DFT results

When AlGa$_3$P$_4$ (P$\bar{4}$3m, #215) (+1.5% biaxial strain in the (001) plane) is calculated with DFT (PBEsol), the volume per atom is 20.5 A^3/atom.
We ran DFT (PBEsol) on InGaAlP$_3$ (P3m1, #156) (-0.75% uniaxial strain along [1-100]) and found that its computed E$_g$ (direct) is 0.881 eV.
We ran r2SCAN meta-GGA on Co (I$\bar{4}$3m, #217) and found that its volume per atom is 10.9 A^3/atom. When Co (Fm-3m) is measured, the volume is 11.13 Å³/atom (diffraction).
We ran PBE+D3(BJ) on Al$_3$GaP$_4$ (P$\bar{4}$3m, #215) and found that its formation enthalpy is -0.54 eV atom⁻¹.
When Sn$_4$Ge$_3$Si$_3$ (Imm2, #44) is calculated with DFT (PBE), the formation enthalpy is 0.12 eV atom⁻¹.
When NiSi$_3$P$_4$ (I$\bar{4}$2m, #121) is calculated with DFT (PBEsol), the volume per atom is 17.2 A^3/atom. In experiments on it, the volume is 17.22 Å³/atom (diffraction).
We ran DFT (PBE) on KB$_2$C$_6$ (Amm2, #38) and found that its N(E) within ~0.2 eV of E$_F$ is 0.229 states/eV per atom.
We ran DFT (PBE) on LuCrAsS (P4/nmm, #129) and found that its N(E) within ~0.2 eV of E$_F$ is 0.263 states/eV per atom and its maximum local spin moment is 2.838 μB.
We ran DFT (PBE) on Ta$_2$NbN$_3$ (P$\bar{6}$, #174) and found that its N(E) within ~0.2 eV of E$_F$ is 0.102 states/eV per atom.
We ran SCAN on rutile MnF$_2$ (P4$_2$/mnm, #136) (+2.4% biaxial strain in the (001) plane) (remark: not the ground state) and found that its net magnetic moment μ is 1.67 μB/atom.
We ran DFT-LDA on B2 NiAl (+2% uniaxial strain along [111], other dimensions held) (remark: without LO-TO splitting) and found that its ω$_{max}$(Γ) is 309 cm^-1.
We ran DFT (PBE) on ZnCd2 (I4/mcm) and found that its N(E) within ~0.2 eV of E$_F$ is 0.299 states/eV per atom.